## C8 Cr1 Ta4 W1 Zr2 in P-1, no. 2
DFT (r2SCAN) results
volume: 11.3 Å3/atom

## Al1 Ga1 In2 Se6 in C2/c, no. 15
DFT (r2SCAN) results
volume: 26.6 Å3/atom

## YMoN3 in Pmc21
hybrid DFT (HSE06) results
volume: 12.9 Å3/atom

## Ti1 V2 in P63/mmc, no. 194
DFT-PBEsol results
volume: 14.3 Å3/atom

## Al3 Ga1 Pt2 Si2 Sr2 in C2, no. 5
SG4 results
volume: 19.3 Å3/atom

## Cu1 O1 S1 Sc1 in P4/nmm, no. 129
DFT (LDA) results
volume: 12.8 Å3/atom

## Ca1 Ge1 N4 Si1 Zn1 in I-4, no. 82
WC results
volume: 11.9 Å3/atom

## Cd1 Mg5 Se6 in C2/m, no. 12
DFT (r2SCAN) results
volume: 20.9 Å3/atom

## CdSnO3 in Pnma
DFT-PBEsol results
volume: 12.2 Å3/atom

## TaNb2Mo4W4 in C2/m
DFT (r2SCAN) results
volume: 16.3 Å3/atom

## α-Sn in Fd-3m
DFT-PBEsol results
volume: 34.9 Å3/atom
expt.: volume 34.19 Å³/atom (diffraction)

## BeCd3Te4 in I-42m
rMS-RPBEl results
volume: 32.0 Å3/atom